First-principles data

ordered Sn0.25Si0.75O2 (C2) / HSE / ⟨d_NN⟩ (O site, 2-fold coordination) 1.692 Å
Al4As5In2Sb (P3m1), +1% biaxial strain parallel to (0001) / r²SCAN / average volume per atom 26 Å³ per atom
Fe6C3N2 (R-3m) / r²SCAN (remark: doubtful: a missing or small moment may come from starting with too little spin, or none) / B_0 252 GPa
CH4N2Se (P4/nmm), at 2 GPa / HSE06+D3 / average volume per atom 11 Å³ per atom
calcium hexafluorotitanate (R-3) / RPA@r2SCAN (remark: doubtful: it includes the strain energy of another functional's geometry) / enthalpy of formation -3.7 eV per atom
TiCo2P2 (I4/mmm) / GGA-PBEsol / ρ 6.442 g/cm³ / mean nearest-neighbor separation 2.278 Å / lattice parameter along the a axis 3.570 Å / lattice constant c 9.212 Å / ⟨d_NN⟩ (Ti site, 16-fold coordination) 2.831 Å
CdSb2S4 (R-3m) / HLE16 / m_e* 0.31 m_0
SrPd4O8 (R-3m), +3% biaxial strain in the (0001) plane, other dimensions held / AM05 / energy relative to the unstrained structure 20.93 meV per atom / average of the two in-plane principal stresses (tension taken as positive) 7.001 GPa
InScTe3 (Cmc2_1) / TASK / direction-averaged hole mass m_h (harmonic mean) 0.528 m_0
MgSc2Se2Te2 (C2) / HSE / enthalpy of formation -1.3 eV per atom
Zn7S2Te5 (R3m) / GGA-PBEsol / m_e* 0.11 m_0
sulfur (Cmcm), under 3 GPa pressure / r2SCAN+D3(BJ) / m_e* 0.53 m_0
AgCuFe2Pt6 (Cm) / PET-OMat-S (machine-learned potential) / lowest zone-center optical phonon frequency (negative if imaginary) 53.04 cm⁻¹
barium pyrophosphate (C2/m) / HLE17 / theoretical min. direct gap 6.653 eV
Ag4Zn2SnSiO8 (P1), -1.6% biaxial strain in the (100) plane / GGA-PBEsol / theoretical energy band gap 0.0 eV
Hg3PbS2Se2 (Pmm2), ordered Amm2 structure / LDA / m_e* 0.44 m_0
FeIr2Mo (P4/mmm), uniaxially strained by -2.4% along [001] / r²SCAN / average volume per atom 13 Å³ per atom
Pd5Pt4 (I4/mmm) / PET-MAD-S 1.6 (machine-learned potential) / average volume per atom 15 Å³ per atom
AgCu2SbSe4 (I-42m) / HSE (remark: without LO-TO splitting) / highest Γ-point phonon frequency 240 cm⁻¹
Al3Hf2Zr2 (P6/mmm), +2% biaxial strain parallel to (0001) / N12-SX / near-Fermi-level density of states (DOS, window half-width ≈ 0.2 eV) 0.279 states/eV per atom
Ag2AuSb4 (C2/m), +0.5% biaxial strain parallel to (001) / HISS / near-Fermi-level density of states (DOS, window half-width ≈ 0.2 eV) 0.407 states/eV per atom
Fe2CrCSn (P4/mmm), +2% biaxial strain in the (001) plane, other dimensions held / GGA-PBEsol / magnetic moment per atom 0.8 μB/atom
Ti7Ru (I4/mmm) / MACE-MPA-0 (machine-learned potential) / shear modulus (VRH average) 27.07 GPa / isotropic Young's modulus in the Voigt–Reuss–Hill (VRH) scheme 75.88 GPa / elastic stiffness coefficient c11 160.3 GPa / elastic stiffness coefficient c12 111.3 GPa / elastic stiffness coefficient c13 110.2 GPa / elastic stiffness coefficient c33 174.9 GPa
ordered Ir3Sn0.5Ge0.5 (P4/nbm) / vdW-DF-C09 / near-Fermi-level density of states (DOS, window half-width ≈ 0.4 eV) 0.703 states/eV per atom
ReTa8 (I4/mmm) / GGA-PBEsol / elastic stiffness coefficient c33 331.0 GPa / elastic stiffness coefficient c44 76.48 GPa / VRH Poisson's ratio 0.346 / longitudinal sound speed in the polycrystalline material 4.327 km/s / transverse wave speed c_T in a polycrystalline solid 2.102 km/s / θ_D from the mean sound velocity 272.3 K
C4H6N6O3 (C2/c), under 1 GPa pressure / r2SCAN+D3(BJ)-ATM / average volume per atom 9 Å³ per atom; vs measured: C4H6N6O3 (C2/c) at ambient pressure: volume = 9.76 Å³/atom (100 K, diffraction)
Cu4Ni3 (R3m) / PET-OMat-S (machine-learned potential) / B_0 169 GPa
Cu5Pt (P2/m) / GGA-PBEsol / enthalpy of formation -0.1 eV per atom
Co3Cr (I4/mmm) / SevenNet-0 (machine-learned potential) / enthalpy of formation 0.0 eV per atom
Ge2HfO8Ti (Imm2), -0.75% biaxial strain parallel to (001) / BEEF-vdW / theoretical energy band gap 1.6 eV
AsAu2Ba2BiPt2Sn2 (Pm) / GGA-PBEsol / enthalpy of formation -0.7 eV per atom
Ca6SO2Br6 (P-31m) / HSE06+D3(BJ) / lowest zone-center optical phonon frequency (negative if imaginary) 59.50 cm⁻¹